compound	space group	system	method	remark	result	experimental value
BaSr$_{2}$S$_{3}$ (barium strontium sulfide)	C2/m, no. 12	-	MACE-MPA-0 (machine-learned potential)	-	transverse wave speed c$_{T}$ in a polycrystalline solid 2.782 km s⁻¹; Debye temperature derived from elastic moduli 295.8 K	-
rhombohedral bismuth iron oxide	-	+5.4% shear deformation between [1$\bar{1}$00] and [11$\bar{2}$0]	GGA-PBEsol	-	largest on-site spin moment 3.510 μB; strain energy E$_{s}$ 4.845 meV atom⁻¹; shearing stress 2.391 GPa	unstrained BiFeO3 (rhombohedrally distorted perovskite, R3c): ordered moment = 4.11 μB (single crystal, for Fe)
stannite copper cadmium tin sulphide	I$\bar{4}$2m, no. 121	+1% strain applied along the [110] axis	GGA-PBEsol	-	strain energy E$_{s}$ 0.488 meV atom⁻¹; uniaxial normal stress (compression negative) 0.777 GPa	-
SnIn$_{4}$Te$_{7}$ (tin indium telluride)	P$\bar{3}$m1, no. 164	using the SnSb$_{4}$Te$_{7}$ cell parameters	HSE06 hybrid DFT	-	near-Fermi-level density of states (DOS, window half-width ≈ 0.4 eV) 0.195 states/eV per atom	-
ZrTi$_{6}$C$_{2}$N$_{5}$	Cm, no. 8	-3% strain applied along the [010] axis	PET-OMat-S (machine-learned potential)	-	strain energy E$_{s}$ 15.08 meV atom⁻¹; uniaxial normal stress (compression negative) -16.63 GPa	-
In3PbBi	P21/m	-	MACE-MPA-0 (machine-learned potential)	doubtful	Voigt–Reuss–Hill shear modulus 5.05 GPa; Young's modulus (Voigt–Reuss–Hill average) 14.45 GPa; polycrystalline Poisson's ratio ν (Hill average) 0.429; polycrystalline longitudinal sound velocity 2.184 km s⁻¹; transverse wave speed c$_{T}$ in a polycrystalline solid 0.768 km s⁻¹; Debye temperature derived from elastic moduli 84.12 K	-
C26H16Se2	P21/c	-	DFT-LDA	doubtful: it includes the strain energy of another functional's geometry	ΔE$_{f}$ 0.1 eV per atom	-
InGa$_{2}$AlP$_{4}$ (indium gallium aluminum phosphide)	I$\bar{4}$, no. 82	-	SCAN	doubtful	m$_{e}$* 0.35 mₑ	-
Sr$_{2}$AgCuS$_{2}$F$_{2}$	P$\bar{4}$m2, no. 115	-	GGA-PBEsol	without LO-TO splitting	highest optical phonon frequency at Γ 312 cm⁻¹	-
Sc2MnNi	P4/mmm	-	r2SCAN meta-GGA	-	cell volume per atom 17 Å3/atom	-
Ti$_{2}$Re$_{2}$S$_{7}$Te	Pm, no. 6	-	rVV10	-	cell volume per atom 20 Å3/atom	-
Sr$_{2}$As$_{2}$O$_{2}$S$_{3}$	C2/m, no. 12	-	MACE-MPA-0 (machine-learned potential)	-	ΔE$_{f}$ -1.5 eV per atom	-
WCu$_{2}$Co intermetallic	R$\bar{3}$m, no. 166	-	PET-OMat-S (machine-learned potential)	-	ΔE$_{f}$ 0.3 eV per atom	-
W4Ni	I4/m	-2% biaxial strain in the (001) plane	r2SCAN meta-GGA	-	near-Fermi-level density of states (DOS, window half-width ≈ 0.2 eV) 0.728 states/eV per atom; strain energy E$_{s}$ 12.70 meV atom⁻¹; direction-averaged in-plane stress σ$_{ip}$ (positive for tension) -6.498 GPa	-
cesium tetrafluoromanganate(II)	I4/mmm, no. 139	-	WC	-	computed band-gap energy 2.4 eV	-
CaLaPd2As2	P-3m1	-1.5% biaxial strain in the (0001) plane	r2SCAN meta-GGA	-	near-Fermi-level density of states (DOS, window half-width ≈ 0.2 eV) 0.224 states/eV per atom; strain energy E$_{s}$ 8.001 meV atom⁻¹; direction-averaged in-plane stress σ$_{ip}$ (positive for tension) -3.965 GPa	-
Mg2HgC3N6	C2/m	-	PET-OMAD-S (machine-learned potential)	-	ΔE$_{f}$ -0.3 eV per atom	-
1T-PtS2	P-3m1	-	r²SCAN+D3(BJ)	doubtful	reciprocal of the direction-averaged inverse hole effective mass 1.194 mₑ	-
PdHgCu3	C2/c	-	HSE06 hybrid DFT	-	computed band-gap energy 0.0 eV	-
Sc2SbTe	Pmmn	-	DFT-LDA	doubtful: it includes the strain energy of another functional's geometry	ΔE$_{f}$ -1.1 eV per atom	-
BaNbP$_{2}$ (barium niobium phosphide)	R$\bar{3}$m, no. 166	-	rev-vdW-DF2	-	near-Fermi-level density of states (DOS, window half-width ≈ 0.2 eV) 0.653 states/eV per atom; average electron speed at the Fermi level 3.488 10⁵ m/s	-
In$_{2}$Ga$_{2}$B$_{4}$AsP$_{7}$	P1, no. 1	ordering with P1 symmetry, 17% of pairs unlike	GGA-PBEsol	doubtful: a label or description may not fit the structure that was computed	total energy minus that of the P1 configuration in which 32% of pairs are unlike 4.485 meV atom⁻¹	-
Hf$_{2}$Al$_{2}$C$_{3}$ (hafnium aluminum carbide)	C2/m, no. 12	using the Hf$_{2}$V$_{2}$C$_{3}$ cell parameters	vdW-DF3-opt1	-	near-Fermi-level density of states (DOS, window half-width ≈ 0.2 eV) 0.272 states/eV per atom	-
Hf$_{3}$RuCo$_{2}$ intermetallic	P$\bar{3}$m1, no. 164	-	PET-OMat-S (machine-learned potential)	-	compression modulus 161 GPa	-
GdNiGa$_{4}$Ge$_{2}$ (gadolinium nickel gallium germanide)	R$\bar{3}$m, no. 166	-	r2SCAN meta-GGA	-	magnetization M 0.9 μB/atom	-
CaAg$_{6}$Sn$_{2}$ intermetallic	P4/mmm, no. 123	-	GGA-PBEsol	-	ΔE$_{f}$ -0.1 eV per atom	-
C$_{4}$Cl$_{3}$CoO$_{4}$Sn	R3, no. 146	-	LDA+U	doubtful	reciprocal of the direction-averaged inverse hole effective mass 7.779 mₑ	-
SrAgAuSiTe$_{3}$Se	P1, no. 1	-	WC	-	computed minimum direct energy gap 0.717 eV	-
rhombohedral K₂InBiI₆	R3	-	GGA-PBEsol	-	m$_{e}$* 0.28 mₑ	-
TaPd intermetallic	Pm$\bar{3}$m, no. 221	-	SevenNet-0 (machine-learned potential)	-	cell volume per atom 17 Å3/atom	-
Mn$_{2}$RuZnC (manganese ruthenium zinc carbide)	P4/mmm, no. 123	-	PBEsol+DMFT	not the ground state	largest persistent d-electron local moment in the paramagnet 2.218 μB; highest instantaneous on-site magnetic moment of the d electrons 2.750 μB	-
2H-vanadium(IV) telluride	P6$_{3}$/mmc, no. 194	-	rVV10	-	magnetization M 0.3 μB/atom	-